According to DFT (r2SCAN), cubic AlLaO3 has a volume of 10.9 Å3/atom. In the lab, AlLaO3 (Pm-3m) shows a volume of 11.08 Å³/atom (diffraction).
At the DFT (r2SCAN) level, O5Zn3Zr [#29] shows a heat of formation of -2.31 eV atom⁻¹.
According to r²SCAN+U, F7Ni2Y [#14] has a largest atomic magnetic moment of 1.75 μ_B, a spontaneous magnetization of 0.00 T and a ferromagnetic stabilization energy relative to the lowest competing magnetic order of -18 meV per magnetic atom.
At the DFT (r2SCAN) level, B6H24LaSc [#202] shows a heat of formation of -0.31 eV atom⁻¹.
According to DFT (r2SCAN), K3NaAg4(NO3)4F4 [P1] has a heat of formation of -1.05 eV atom⁻¹.
According to DFT (r2SCAN), CuHfMoS4 [#74] has a mass per unit volume of 5.80 g/cm3, an E_hull (compound itself excluded from the hull) of 70 meV per atom and a cohesive energy of the solid of 5.08 eV atom⁻¹.
At the DFT (r2SCAN) level, the (001) surface of Gd2Cr3S12 [P-1] shows a surface energy of 0.18 J/m2.
According to r²SCAN+rVV10, AuMnSb [#216] has a heat of formation of -0.18 eV atom⁻¹.
At the DFT (r2SCAN) level, La4PZn5 [#11] shows a volume of 24.6 Å3/atom.
At the DFT (r2SCAN) level, GeMn3Nb2 [#194] shows a largest atomic magnetic moment of 2.90 μ_B, a spontaneous magnetization of 0.00 T, a magnitude of the spin polarization at the Fermi level of 0.00 % and a ferromagnetic stabilization energy relative to the lowest competing magnetic order of -125 meV per magnetic atom.
According to DFT (r2SCAN), Al2HgNb2Si2Zn2 [#63] has a magnetic moment of 0.00 μB/atom.
According to DFT (r2SCAN), ordered MnGe0.5Si0.5 [#4] has a magnetic moment of 1.06 μB/atom. As measured, MnGe0.5Si0.5 (alloy, B20 cubic chiral, P213) has a saturation moment per atom of 0.5 μB (high-field magnetization).
According to DFT (r2SCAN), the (10-11) surface of Zr2Mn3Ge [P63/mmc] has an electron work function of 3.51 eV.
According to DFT (r2SCAN), CaHf2N4Zn [#8] has a volume of 12.5 Å3/atom.
At the DFT (r2SCAN) level, O5Pt3Rh [#131] shows a volume of 11.6 Å3/atom.
According to r²SCAN+rVV10, Ge2Se5 [I4/mcm] has a volume of 25.1 Å3/atom.